Calculated properties

compound; space group; system; measured; method; remark; B0 [GPa]
B2 MgAg; Pm3̄m; -; bulk modulus = 64.8 GPa (beta', single crystal, 350 K, from single-crystal elastic constants); r2SCAN+D4; -; 73
hausmannite (Mn₃O₄); -; -; bulk modulus = 137.4 GPa; MS2; -; 140
Nb₂SnC MAX phase; P6₃/mmc; on the r2SCAN structure; bulk modulus = 180 GPa (211 MAX phase, hexagonal, powder, 300 K, high-pressure synchrotron XRD in DAC); RPA; -; 178
Cs₂W₃O₉(TeO₃); P6₃; -; -; optB88-vdW; -; 59
Ca4Al6WO16; I-43m; -; Ca4Al6WO16 (sodalite type): bulk modulus = 59 GPa; revPBE+D3; D3 may have made this false; 80
B₄C; Cm; -; B4C (R-3m): bulk modulus = 248 GPa; PET-OMAD, Reuss's bound at 300 K, on a structure that the potential relaxed and DFT didn't; -; 209
cubic ZrN; -; -; bulk modulus = 248 GPa; PBE0; -; 276
KCl; -; -; bulk modulus = 18.1 GPa; B3LYP; -; 17
PrFe4P12; Im-3; -; -; BLYP; -; 126
Mg₇Si₄O₁₄(OH)₂; C2; -; Mg1.75SiH0.5O4 (alloy, hydrous wadsleyite, Imma): bulk modulus = 153 GPa (single crystal, 298 K, K0' fixed at 4, X-ray diffraction); HSE06+D3; -; 155
yttrium aluminum garnet (Y₃Al₅O₁₂); -; -; bulk modulus = 185 GPa (garnet, single crystal); r2SCAN meta-GGA; -; 187
rutile MgF₂; -; -; bulk modulus = 99.1 GPa; MS2; -; 104
GdAlO₃ perovskite; Pnma; -; bulk modulus = 203 GPa (perovskite, adiabatic aggregate value); DFT (PBEsol); -; 197
benitoite-type BaTiSi₃O₉; -; -; bulk modulus = 117.9 GPa (benitoite, low-pressure hexagonal, single crystal, single-crystal X-ray diffraction compression); DFT (PBE); -; 108
strontianite (SrCO3); Pnma; -; bulk modulus = 58 GPa (strontianite, isothermal, pressure derivative assumed 4, DAC compression); MS2, Reuss's bound, as under hydrostatic pressure; -; 60
FeSiO₃ orthopyroxene; -; -; bulk modulus = 100 GPa (orthoferrosilite); HSE06, Reuss's bound, as under hydrostatic pressure; -; 73
Zr2SnC MAX phase; P63/mmc; -; -; optB88-vdW; -; 132
hcp Cd; -; -; bulk modulus = 46.7 GPa (298 K, isothermal); r2SCANh; -; 53
Ca₂N; R3̄m; -; bulk modulus = 48.9 GPa (powder, synchrotron XRD in a diamond anvil cell without pressure medium); AM05; -; 36
chalcopyrite ZnSnAs₂; -; -; -; LAK; -; 57
TiOCl; Pmmn; -; bulk modulus = 31 GPa (orthorhombic layered oxyhalide, ambient-pressure phase, 300 K, synchrotron x-ray powder diffraction); r2SCAN+U+rVV10; -; 42
triclinic CuWO₄; P1̄; -; bulk modulus = 139 GPa; r2SCAN, Reuss's bound, as under hydrostatic pressure; -; 87
brownmillerite-type Ca₂Fe₂O₅; -; -; -; r2SCANh; -; 142
otavite (CdCO₃); R3̄c; -; bulk modulus = 97 GPa; vdW-DF-cx; -; 101